KNbSe3 (space group R3m, No. 160); DFT (LDA); atomic volume 25 Å³/atom
Ta (space group Im-3m, No. 229); DFT-PBEsol; atomic volume 18 Å³/atom [measured: volume 18.01 Å³/atom (diffraction)]
demicheleite-(Br) (BiSBr) (space group Pnma, No. 62), -1.5% equibiaxial strain in (100); PBE+D3(BJ); atomic volume 26 Å³/atom [measured: unstrained BiSBr (Pnma): volume 26.00 Å³/atom (diffraction)]
TaVO5 (space group Pmm2, No. 25); DFT-PBE; atomic volume 13 Å³/atom [measured: TaVO5 (Pnma): volume 16.19 Å³/atom (diffraction)]